{"formula": "AlGaBi2V4O16", "sg": "P1", "xc": "LAK", "remark": "doubtful: it includes the strain energy of another functional's geometry", "ΔH_f [eV/atom]": -2.38}
{"formula": "orthorhombic perovskite YGaO₃", "case": "aluminum incorporated on the gallium sublattice (Al_Ga), 1 in 8", "xc": "r2SCAN0", "theoretical largest energy gap near the Fermi level [eV]": 7.567, "theoretical ε(lowest unoccupied) − ε(highest occupied) [eV]": 7.567}
{"formula": "ZnVO₃", "sg": "P1̄, #2", "xc": "vdW-DF-C09", "max. atomic spin moment m_s [μB]": 0.947}
{"formula": "MnCuGa", "sg": "P6₃/mmc, #194", "xc": "DFT (LDA)", "magnetic moment per atom [μ_B/atom]": 0.94}
{"formula": "TiPd2Sn", "case": "(110) film, about 9 Å thick", "xc": "DFT-HSE06", "N(E) within ~0.2 eV of E_F [states/eV per atom]": 0.562}
{"formula": "Mg₂BiPO₆", "sg": "Cmcm, #63", "xc": "DFT-PBEsol", "ΔH_f [eV/atom]": -2.39}
{"formula": "Cs₂ZnCl₃F₂", "sg": "Amm2, #38", "xc": "WC", "N(E) within ~0.4 eV of E_F [states/eV per atom]": 1.145}
{"formula": "Pb₃SnS₄(010) slab", "sg": "P2₁/m, #11", "case": "6.2 Å film", "xc": "DFT-HSE06", "γ_surf [J/m²]": 0.38}
{"formula": "CsPo", "sg": "P63/mmc", "case": "(11-20) surface, 12.4 Å film", "xc": "DFT-HSE06", "remark": "doubtful: it includes the strain energy of another functional's geometry", "γ_surf [J/m²]": 0.19}
{"formula": "Pb₂CdI₆", "sg": "P3̄1m, #162", "case": "2D sheet, 1 layer", "xc": "HSE06+D3", "E_vac − E_VBM [eV]": 6.84}
{"formula": "Pb₄GeTe₅(110) slab", "sg": "I4, #79", "case": "21.3 Å film", "xc": "N12", "remark": "doubtful: it includes the strain energy of another functional's geometry", "γ_surf [J/m²]": 0.16}
{"formula": "Ti₃VMoC₅", "sg": "Cm, #8", "xc": "WC", "V/N [Å3/atom]": 9.8}
{"formula": "NbVN₂", "sg": "P6̄m2, #187", "case": "carbon incorporated on the nitrogen sublattice (C_N) (next to 6 V), 1 in 24", "xc": "TM", "N(E) within ~0.4 eV of E_F [states/eV per atom]": 0.350}
{"formula": "Pt₆Al₈Si", "sg": "R3̄, #148", "xc": "DFT-PBEsol", "V/N [Å3/atom]": 15.7}
{"formula": "TiAl3-type Pd3In", "sg": "I4/mmm", "xc": "DFT-r2SCAN", "remark": "doubtful: the average over energy may be far from the value at the Fermi level itself, and can even change the other way", "N(E) within ~0.4 eV of E_F [states/eV per atom]": 0.481}
{"formula": "RbMgSb(100) slab", "sg": "P4/nmm, #129", "case": "21.8 Å film", "xc": "DFT-HSE06", "theoretical direct gap E_g,dir [eV]": 1.545}
{"formula": "MoIr2Co", "sg": "Cmcm", "case": "Rh substituting for Co, 1 in 8", "xc": "DFT (LDA)", "N(E) within ~0.4 eV of E_F [states/eV per atom]": 0.835}
{"formula": "Y4Rh2Au", "sg": "R-3m", "xc": "DFT-PBEsol", "remark": "without LO-TO splitting", "highest-frequency Γ mode without LO–TO splitting [1/cm]": 178}
{"formula": "Co₂Pt₂Cu₃(100) slab", "sg": "C2/m, #12", "case": "10.2 Å film", "xc": "HISS", "theoretical energy band gap [eV]": 0.00}
{"formula": "Rh₃Zn", "sg": "I4/mmm, #139", "case": "lithium incorporated on the zinc sublattice (Li_Zn), 1 in 8", "xc": "DFT-r2SCAN", "substitution energy [eV]": 0.56}
{"formula": "Mn3N2", "sg": "P4/mmm", "experimental value": "Mn3N2 (I4/mmm): ordered moment = 3.4 μB (for Mn, 11 K, neutron powder diffraction)", "xc": "DFT-HSE06", "max. atomic spin moment m_s [μB]": 3.834}
{"formula": "Y₂Zn₂In", "sg": "P4/mbm, #127", "case": "scandium incorporated on the yttrium sublattice (Sc_Y), 1 in 12", "xc": "DFT-HSE06", "N(E) within ~0.4 eV of E_F [states/eV per atom]": 0.536}
{"formula": "PH₄I", "sg": "P4/nmm, #129", "case": "2D sheet, 1 layer", "xc": "r2SCAN+D3(BJ)", "E_vac − E_CBM [eV]": 1.73}
{"formula": "cotunnite-type manganous fluoride(001) slab", "sg": "Pnma, #62", "case": "10.3 Å film", "xc": "HSEsol", "remark": "not the ground state; doubtful: it includes the strain energy of another functional's geometry", "γ_surf [J/m²]": 0.27}